First-principles data

- cubic HfZn₂ (Fd3̄m), lattice fixed to that of HfW₂: SevenNet-l3i5 (machine-learned potential) frequency of the lowest Γ-point optical mode (negative values denote imaginary frequencies) 56.58 cm⁻¹
- rhombohedral In₃Al₂As₃Sb₂ (R3m): PET-OMat-S (machine-learned potential) frequency of the lowest Γ-point optical mode (negative values denote imaginary frequencies) 28.40 cm⁻¹
- trigonal AlBNAs (P3m1): DFT (LDA) frequency of the lowest Γ-point optical mode (negative values denote imaginary frequencies) 136.9 cm⁻¹
- wurtzite gallium nitride (P6₃mc), biaxially strained by +0.75% in the (0001) plane: DFT (PBEsol) frequency of the lowest Γ-point optical mode (negative values denote imaginary frequencies) 139.3 cm⁻¹, mean clamped-ion dielectric constant 5.894, mean long-wavelength refractive index 2.428 [expt.: unstrained GaN (P63mc): electronic permittivity = 5.3; unstrained GaN (wurtzite, P63mc): refractive index = 2.6 (at 360 nm, near band-gap wavelength)]
- Mg3ZnS4 (Pm-3m), -0.75% biaxial strain in the (001) plane: DFT (PBE) (remark: doubtful) frequency of the lowest Γ-point optical mode (negative values denote imaginary frequencies) 19.04 cm⁻¹
- cubic La₂MnFeO₆ (Fm3̄m): PET-OMat-S (machine-learned potential) frequency of the lowest Γ-point optical mode (negative values denote imaginary frequencies) -208.9 cm⁻¹
- orthorhombic Co₃Ni₂Si₁₀ (Immm): SevenNet-l3i5 (machine-learned potential) frequency of the lowest Γ-point optical mode (negative values denote imaginary frequencies) 76.95 cm⁻¹
- rhombohedral SnGe₇Si₂ (R3m): GFN1-xTB (tight binding) frequency of the lowest Γ-point optical mode (negative values denote imaginary frequencies) 30.12 cm⁻¹
- In2Ge2O7 (Fd-3m), at 1.5 GPa: DFT (PBEsol) frequency of the lowest Γ-point optical mode (negative values denote imaginary frequencies) 60.55 cm⁻¹, mean clamped-ion dielectric constant 4.727, mean long-wavelength refractive index 2.174, Δn (ne − no) 0.000
- cubic strontium disilicide, biaxially strained by -4.5% in the (111) plane: PET-OMat-S (machine-learned potential) frequency of the lowest Γ-point optical mode (negative values denote imaginary frequencies) 76.61 cm⁻¹
- Be2AsI (P3m1): PET-OMat-S+D3(BJ) (machine-learned potential) frequency of the lowest Γ-point optical mode (negative values denote imaginary frequencies) 50.04 cm⁻¹
- rhombohedral SrSnSe₂ (R3̄m): PET-OMat-S (machine-learned potential) frequency of the lowest Γ-point optical mode (negative values denote imaginary frequencies) 46.14 cm⁻¹
- cubic Ba₂ZrTiO₆ (Fm3̄m): DFT (LDA) frequency of the lowest Γ-point optical mode (negative values denote imaginary frequencies) 108.1 cm⁻¹, mean clamped-ion dielectric constant 5.674, mean long-wavelength refractive index 2.382, Δn (ne − no) 0.000
- wurtzite GaAs (P63mc): PET-OMat-S+D3(BJ) (machine-learned potential) frequency of the lowest Γ-point optical mode (negative values denote imaginary frequencies) 49.33 cm⁻¹
- Sc₂Te₃ (scandium(III) telluride), sheet, uniaxial Δa/a0 = +2%, with a the shortest lattice vector: PET-MAD-S 1.6 (machine-learned potential) frequency of the lowest Γ-point optical mode (negative values denote imaginary frequencies) 44.77 cm⁻¹
- CaSnTi2O6 (P4/mmm): MACE-MPA-0 (machine-learned potential) frequency of the lowest Γ-point optical mode (negative values denote imaginary frequencies) -177.7 cm⁻¹
- monoclinic Sc₃GaN₄ (Pm), lattice fixed to that of In₃GaN₄: PET-MAD-S 1.6 (machine-learned potential) frequency of the lowest Γ-point optical mode (negative values denote imaginary frequencies) 137.8 cm⁻¹
- cubic SnSiO₄ (F4̄3m): r2SCAN+D3(BJ)-ATM frequency of the lowest Γ-point optical mode (negative values denote imaginary frequencies) -119.8 cm⁻¹
- cubic TlPbBr₃ (Pm3̄m): MACE-MPA-0 (machine-learned potential) frequency of the lowest Γ-point optical mode (negative values denote imaginary frequencies) -41.62 cm⁻¹
- L12 Ni₃Ge (Pm3̄m): DFT (PBE) frequency of the lowest Γ-point optical mode (negative values denote imaginary frequencies) 158.8 cm⁻¹
- tetragonal Cd₂HgS₃ (I4̄m2), biaxially strained by +2% in the (001) plane: DFT (r2SCAN) frequency of the lowest Γ-point optical mode (negative values denote imaginary frequencies) 31.76 cm⁻¹
- rutile-type magnesium fluoride, +2% biaxial strain in (001), no Poisson relaxation: DFT (PBE) frequency of the lowest Γ-point optical mode (negative values denote imaginary frequencies) 104.5 cm⁻¹, mean clamped-ion dielectric constant 1.963, mean long-wavelength refractive index 1.401, Δn (ne − no) 0.010 [expt.: unstrained MgF2 (P42/mnm): size of the birefringence = 0.012 (single crystal, at 589.3 nm); unstrained MgF2 (rutile, P42/mnm): electronic permittivity = 1.91; unstrained MgF2 (tetragonal, P42/mnm): refractive index = 1.38 (anisotropic)]
- PbGeC2 (P-4m2), -1% uniaxial strain along [110]: DFT (PBE) frequency of the lowest Γ-point optical mode (negative values denote imaginary frequencies) 127.4 cm⁻¹
- tetragonal Ti₂Pt₂GeSi (P4̄m2), biaxially strained by +0.75% in the (001) plane: DFT (PBEsol) frequency of the lowest Γ-point optical mode (negative values denote imaginary frequencies) 112.5 cm⁻¹
- cubic TiSiO₄ (titanium orthosilicate) (F4̄3m): DFT (PBEsol) frequency of the lowest Γ-point optical mode (negative values denote imaginary frequencies) 18.82 cm⁻¹, mean clamped-ion dielectric constant 2.597, mean long-wavelength refractive index 1.612, Δn (ne − no) 0.000
- α-lithium gallate (R3̄m), +2.4% strain applied along the [112̄0] axis: DFT (PBEsol) frequency of the lowest Γ-point optical mode (negative values denote imaginary frequencies) 187.2 cm⁻¹, mean clamped-ion dielectric constant 3.764, mean long-wavelength refractive index 1.940 [expt.: unstrained LiGaO2 (Pna21): electronic permittivity = 3.02 (along c, by spectroscopic ellipsometry), refractive index = 1.7626 (single crystal, at 580 nm, middle principal value)]
- trigonal RbLiS₂ (P3m1): DFT (PBEsol) frequency of the lowest Γ-point optical mode (negative values denote imaginary frequencies) -127.3 cm⁻¹
- 1T-tin diselenide, P = 8 GPa: PET-OMat-S+D3(BJ) (machine-learned potential) frequency of the lowest Γ-point optical mode (negative values denote imaginary frequencies) 159.9 cm⁻¹
- tetragonal Na₅PH₂ (P4/mmm): PBE+D3(BJ) frequency of the lowest Γ-point optical mode (negative values denote imaginary frequencies) 109.2 cm⁻¹
- orthorhombic TiCoCuAl (Pmmm): revPBE frequency of the lowest Γ-point optical mode (negative values denote imaginary frequencies) 93.18 cm⁻¹
- GeSi5 (I-4m2), -2.25% biaxial strain in the (001) plane: DFT (PBE) frequency of the lowest Γ-point optical mode (negative values denote imaginary frequencies) 108.3 cm⁻¹
- orthorhombic Pb₂ZrHfO₆ (Amm2): MACE-MPA-0 (machine-learned potential) frequency of the lowest Γ-point optical mode (negative values denote imaginary frequencies) -60.50 cm⁻¹